Q: What does PBEsol give for BaK2GeO4 in I-4?
A: The atomic volume is 19.9 A^3/atom.

Task: estimate the PBE+D3(BJ) result for Hf2SSe3 in P3m1.
Answer: bulk modulus B 38 GPa

Q: What does PBEsol give for Ti3Hf2N5 in Immm ((001) biaxial strain, ε = -1.6%)?
A: The atomic volume is 10.0 A^3/atom.

Q: What does PBE0 give for LuScF6 in P2/m (constrained to the YLuF6 lattice)?
A: The calculated band-gap energy is 8.34 eV.

Task: estimate the PET-OMat-S+D3(BJ) (machine-learned potential) result for GaIn3P3As in Pmm2 ((001) biaxial strain, ε = -1.2%).
Answer: atomic volume 24.5 A^3/atom

Task: estimate the PBE result for AlInCu2O4 in Imm2 ((100) biaxial strain, ε = +0.5%).
Answer: atomic volume 12.3 A^3/atom

Q: What does PBEsol give for Ge2ZrO6 in Immm?
A: The ΔH_f is -1.86 eV per atom.

Task: estimate the WC result for AlTiBi2O6 in Fm-3m (remark: doubtful).
Answer: electronic density of states near the Fermi level (within about 0.2 eV) 0.312 states/eV per atom

Q: What does MS2 give for InGaN2 in R3m?
A: The atomic volume is 13.4 A^3/atom.

Q: What does PET-OMat-S (machine-learned potential) give for Ruddlesden-Popper Ba2PbO4 in I4/mmm (at 15 GPa) (remark: without LO-TO splitting)?
A: The maximum zone-center phonon frequency (no LO-TO splitting) is 694 cm-1.

Task: estimate the PBE result for PdNi6AuIn4 in Pmm2 (+0.8% biaxial strain in the (001) plane).
Answer: first-shell Pd bond distance (max.) 2.617 Å and ε_⊥ (normal to the (001) plane) -0.721 %

Task: estimate the PBE+D3(BJ) result for Pt2SSe3 in P3m1 (uniaxial strain ∥ [11-20]: +1.2%).
Answer: atomic volume 19.2 A^3/atom

Q: What does PBEsol give for MnCoNa2O4 in I-4m2 (remark: doubtful)?
A: The electronic density of states near the Fermi level (within about 0.2 eV) is 0.399 states/eV per atom and the spin polarisation near the Fermi level is -7.76 %.

Task: estimate the PBE result for AlScYN3 in P3m1.
Answer: calculated lowest direct band-gap energy E_dir 1.536 eV

Task: estimate the PBEsol result for Pb2HfTiO6 in P4/mmm.
Answer: atomic volume 13.0 A^3/atom

Task: estimate the HSE06@PBE result for wurtzite AlSb in P63mc (-0.5% biaxial strain in the (11-20) plane).
Answer: calculated lowest direct band-gap energy E_dir 1.537 eV
In experiments on unstrained AlSb (F-43m), the smallest direct gap is 2.3 eV (300 K).

Task: estimate the PBEsol result for alpha-GeTe in R3m.
Answer: lattice parameter a 4.155 Å, cell parameter along the c axis 10.43 Å, calculated density 6.398 g/cm³, average distance from each atom to its closest neighbor 2.831 Å, shortest bond length from Te to its first coordination sphere 2.831 Å and first-shell Te bond distance (max.) 3.105 Å
Experiment gives it a = 4.162, c = 10.672 Å (polycrystal, 295 K, XRD) and a density of 6.14 g/cm³.

Q: What does SevenNet-l3i5 (machine-learned potential) give for hcp Tc in P63/mmc?
A: The atomic volume is 14.6 A^3/atom.
As measured, it has a volume of 14.30 Å³/atom (diffraction).

Q: What does PBE+D3(BJ) give for a sheet of BiSbS3?
A: The directionally averaged hole effective mass (harmonic mean) is 0.720 mₑ.

Q: What does PBE give for NiPd2PtSi4 in Pm ((001) biaxial strain, ε = -0.75%)?
A: The first-shell Ni bond distance (max.) is 2.484 Å and the ε_⊥ (normal to the (001) plane) is 0.833 %.

Task: estimate the PBE result for bct elemental tin in I4/mmm (Immm starting geometry).
Answer: atomic volume 27.7 A^3/atom
In experiments on Sn (I4/mmm), the volume is 29.51 Å³/atom (diffraction).

Q: What does LDA (VWN) give for α′-FeCo (under an applied pressure of 6 GPa)?
A: The net magnetization is 2.16 Bohr magnetons per atom.
In experiments on FeCo (CuZn type, Pm-3m) at ambient pressure, the saturation moment per atom is 2.35 μB (0 K, ordered state).

Task: estimate the PET-OMat-S (machine-learned potential) result for beta-tridymite silicon(IV) oxide in P6_3/mmc (strained +3% in shear between [1-100] and [11-20]).
Answer: energy relative to the unstrained structure 2.464 meV per atom and shearing stress (τ) 1.521 GPa

Q: What does PBE give for Al4PAs3 in I-42m?
A: The bulk modulus B is 71 GPa.